- NbYO4 (space group P21/c, monoclinic), biaxially strained by -1% in the (100) plane: PBEsol unit-cell parameter a 5.852 Å, b 4.906 Å, length of lattice vector c 5.706 Å, mass density 5.314 g/cm³, mean nearest-neighbor separation 2.001 Å, min. Nb–1NN distance 1.937 Å [measured: unstrained NbYO4 (C2/c): density = 5.52 g/cm³]
- Zr2LaNaO6 (space group P4/mmm, tetragonal): MACE-MPA-0 (machine-learned potential) heat of formation -3.25 eV per atom
- CrF2 (space group P21/c, monoclinic), uniaxial [100] strain of +1.5%: SevenNet-0+D3(BJ) (machine-learned potential) (remark: doubtful: it relaxed to a cell whose proportions differ from the given one's by over 8%) E(ε) − E(0) 0.175 meV per atom, σ_uniaxial (tensile > 0) 0.303 GPa
- HfZrTiSe6, sheet, +1.5% biaxial strain in its plane: PBEsol mean nearest-neighbor separation 2.596 Å, out-of-plane distance between the outermost atoms 3.077 Å, min. Se–1NN distance 2.577 Å, longest Se bond length in the first coordination shell 2.674 Å
- VSe (space group Cmcm, orthorhombic): PET-OMat-S (machine-learned potential) (remark: doubtful: it relaxed to a cell whose proportions differ from the given one's by over 8%) volume 17.9 Å³/atom [measured: VSe (P63/mmc): volume = 16.59 Å³/atom (diffraction)]
- Al2PAs (space group R3m), +1.2% biaxial strain in the (0001) plane: GFN1-xTB (tight binding) volume 21.8 Å³/atom
- cubic CsPbCl3 (space group Pm-3m): PBEsol volume 35.5 Å³/atom [measured: volume = 35.22 Å³/atom (diffraction)]
- ScInN2 (space group I41/amd): MACE-MPA-0 (machine-learned potential) heat of formation -0.82 eV per atom
- PtCoRu2Si8 (space group R-3m, rhombohedral): r²SCAN (remark: doubtful: it includes the strain energy of another functional's geometry) heat of formation -0.34 eV per atom
- MoNb (space group Pm-3m, cubic), keeping the WMo lattice: PBE electronic density of states near the Fermi level (within about 0.2 eV) 0.552 states/eV per atom, mean carrier speed at the Fermi energy 8.851 10⁵ m/s, VRH shear modulus G 99.14 GPa, E_Hill 264.6 GPa, C11 453.1 GPa, C12 172.7 GPa
- Nb4TaP5 (space group P-6m2, hexagonal), biaxially strained by -2% in the (0001) plane: PBEsol E(ε) − E(0) 12.81 meV per atom, mean in-plane normal stress in the tension-positive convention -6.234 GPa
- AuInSeTe (space group R3m): SevenNet-0 (machine-learned potential) lowest q = 0 optical phonon frequency ν_opt (minus sign if imaginary) 18.44 cm-1
- Ni3In2Bi2 (space group C2/m), -1.2% biaxial strain in the (010) plane: PBEsol volume 18.7 Å³/atom
- FeRu (space group Pm-3m, cubic): vdW-DF-cx magnetic moment per atom 1.46 μB/atom
- MoSSe, two-dimensional crystal, isotropic in-plane strain of +3%: HSE06@PBE computed minimum direct band gap 1.662 eV
- RuPt3SiGe3 (space group Pm, monoclinic): r²SCAN volume 15.7 Å³/atom
- TiSiC2 (space group P3m1, trigonal): PET-MAD-S 1.6 (machine-learned potential) heat of formation -0.28 eV per atom
- AlMo (space group R-3m, rhombohedral), keeping the TiAl lattice: PBE electronic density of states near the Fermi level (within about 0.2 eV) 0.690 states/eV per atom, mean carrier speed at the Fermi energy 5.451 10⁵ m/s
- Al3GaN4 (space group Cm, monoclinic), (001) in-plane biaxial strain of -1.5%, no out-of-plane cell relaxation: PBE hole effective mass (harmonic mean over directions) 0.694 m₀
- FeBi (space group Cmcm): r²SCAN (remark: not the ground state) largest atomic spin magnetic moment 2.816 μ_B
- ReWV2 (space group Fm-3m, cubic): PBEsol electronic density of states near the Fermi level (within about 0.2 eV) 0.429 states/eV per atom, mean carrier speed at the Fermi energy 7.011 10⁵ m/s, VRH shear modulus G 124.8 GPa, E_Hill 327.1 GPa, C11 494.4 GPa, C12 184.0 GPa
- Ga2O3 (space group Pbcn): PBEsol longest Ga bond length in the first coordination shell 2.134 Å
- WBa3S6 (space group Fm-3m, cubic): r²SCAN hole effective mass (harmonic mean over directions) 0.823 m₀
- MoMnBa2O6 (space group Fm-3m, cubic), biaxially strained by +1.5% in the (001) plane: MACE-MPA-0+D3(BJ) (machine-learned potential) volume 14.4 Å³/atom [measured: unstrained MoMnBa2O6 (Fm-3m): volume = 13.69 Å³/atom (diffraction)]